Calculated properties

DFT (r2SCAN) run on Ba2LaCu3O7 (La-123) [Pmmm], +2% biaxial strain in the (001) plane, other dimensions held finished: mean density of states in a window of roughly ±0.4 eV centred on EF = 0.400 states/eV per atom, half-trace of the in-plane stress tensor (compression negative) = 5.999 GPa
DFT (LDA) run on Ti2HfPb3O9 [Cmmm], at 4 GPa finished: maximum distance from Hf to its first-shell neighbors = 2.038 angstrom, volume change = -1.982 %
LAK run on ordered Ta1.5Nb1.5Si [R32] (remark: doubtful: it includes the strain energy of another functional's geometry) finished: enthalpy of formation = -0.3 eV per atom
PET-MAD-S 1.6+D3(BJ) (machine-learned potential) run on CdI2-type hafnium disulfide, -3% biaxial strain in the (0001) plane, other dimensions held (remark: without LO-TO splitting) finished: highest Γ-point phonon frequency = 339 cm⁻¹ [experiment: unstrained HfS2 (P-3m1): highest zone-centre phonon 336 cm⁻¹ (single crystal, Raman scattering)]